Simulation summary

At the r2SCAN+D3(BJ) level, Al1 Ga7 P8 (space group P4̄m2) (biaxial ε_∥ = -2.4%, (001) plane) shows a directional harmonic mean hole mass ⟨1/m_h*⟩⁻¹ of 0.252 m_e, a strain energy E_s of 11.51 meV/atom and a ⟨σ_∥⟩ (tension positive) of -3.951 GPa.

According to DFT (r2SCAN), Ag1 Al1 Cl6 K2 (space group Fm3̄m) has a cell volume per atom of 25.2 Å^3/atom.

As measured, CaRuO3 (Pnma) has a volume of 11.29 Å³/atom (diffraction). According to DFT-PBE, cubic perovskite CaRuO₃ has a cell volume per atom of 12.0 Å^3/atom.

Measurements on GaSe (P63mc) find a band gap of 3.5 eV (film, 1 layer, 77 K, scanning tunnelling spectroscopy). At the r2SCAN+rVV10 level, 4H-GaSe shows a computed direct gap E_g,dir of 1.444 eV.

According to DFT-PBEsol, Cd3 Ge3 Ni4 (space group P2/m) (at 10 GPa) has a computed band gap E_g of 0.00 eV.

At the PBE+D3(BJ) level, W4Se7S (space group Cm) (-1% biaxial strain in the (001) plane) (remark: doubtful) shows an average electron effective mass of 0.44 m_e.

According to DFT-PBE, Ag1 Cr1 S1 Se1 (space group R3m) (at 6 GPa) has a length of lattice vector a of 3.534 angstrom, a cell length c of 20.55 angstrom, a crystallographic density D_x of 6.069 g cm⁻³, an average nearest-neighbour interatomic distance of 2.403 angstrom, a shortest Se–neighbor distance in the first coordination shell of 2.514 angstrom and a distance from Se to its farthest first-shell neighbor of 2.735 angstrom.

According to DFT (LDA), ilmenite-type MnSnO3 (space group R-3) (-2.25% biaxial strain in the (0001) plane) has a computed band gap E_g of 0.19 eV.

At the optB88-vdW level, AgBiOTe (space group P4/nmm) (remark: doubtful: the gap is so narrow that the bands may be crossed or inverted) shows a computed band gap E_g of 0.12 eV.

According to DFT-PBEsol, Se1 Si1 Sr3 (space group P3m1) has a cell volume per atom of 33.1 Å^3/atom.

At the DFT-PBE level, Nb1 P2 Ta1 (space group P6̄) shows an E_form of -0.44 eV atom⁻¹.

At the DFT (LDA) level, O4 Ti1 Zr1 (space group P2₁) (under uniaxial strain of -1.5% in the [010] direction) shows a distance from Zr to its farthest first-shell neighbor of 2.200 angstrom and a mean ε_trans of 0.723 %.

According to DFT-PBE, Ag1 Ga1 O1 S1 (space group P3m1) has a N(E) within ~0.2 eV of E_F of 0.388 states/eV per atom and an average v_F of 2.549 10⁵ m/s.

At the DFT-PBE level, rock-salt LaAs (remark: doubtful) shows a N(E) within ~0.2 eV of E_F of 0.087 states/eV per atom.

According to DFT (LDA), Ca1 Sb2 Zn2 (space group P3̄m1) (biaxial ε_∥ = -1.5%, (0001) plane) has a N(E) within ~0.2 eV of E_F of 0.041 states/eV per atom, a strain energy E_s of 4.036 meV/atom and a ⟨σ_∥⟩ (tension positive) of -1.804 GPa.

At the WC level, Ir1 Ni1 Ru1 (space group I4mm) shows a N(E) within ~0.2 eV of E_F of 1.315 states/eV per atom and an average v_F of 3.623 10⁵ m/s.